| crystal | symmetry | case | functional | remark | result | expt. |
|---|---|---|---|---|---|---|
| K3DyF6 | P-62m | - | HSE | 4f levels left out | calculated smallest direct band-gap energy Eg,dir 7.94 eV; calculated band gap including spin-orbit coupling 7.90 eV | - |
| TiNbAs2 (001) | P2_1/m | - | r²SCAN | - | surface formation energy 1.3 J/m2 | - |
| α-Fe2O3 | R-3c | (01-12) surface | r2SCAN+U | - | E_vac − E_VBM 6.1 eV | Fe2O3 (hematite (alpha, corundum type), R-3c): ionisation energy = 6.6 eV (film, photoelectron spectroscopy) |
| BiNiO2F | Cm | - | a switching path (energies and Berry phases in r2SCAN+rVV10) | - | ideal switching field 65.1 MV/cm | - |
| CsCuFe2Se4 | Ccc2 | - | r²SCAN | - | net magnetization 0.0 Bohr magnetons per atom | - |
| Sr9La6Al6Tc4O35 | Immm | - | r²SCAN | - | theoretical density 6.05 g/cm3; decomposition energy (negative if stable) 16 meV/atom; E_coh 6.21 eV per atom | - |
| ZrSi6 | C2/m | - | r²SCAN | - | E_f -0.1 eV per atom | - |
| MgZrSnO4 | Pnma | - | r2SCAN+rVV10 | - | average volume per atom 12 Å³/atom | - |